First-principles data

When SnCdSeTe (Pm) (on the lattice of SnGeSeTe) is calculated with PBEsol (remark: without LO-TO splitting), the highest Γ-point phonon frequency is 124 cm-1.

When unstrained Si (Fd-3m) is measured, the volume is 20.02 Å³/atom (diffraction). When hexagonal diamond elemental silicon (+1.5% equibiaxial strain in (101̄0)) is calculated with PET-OMAD-S (machine-learned potential), the atomic volume is 20.5 Å³/atom.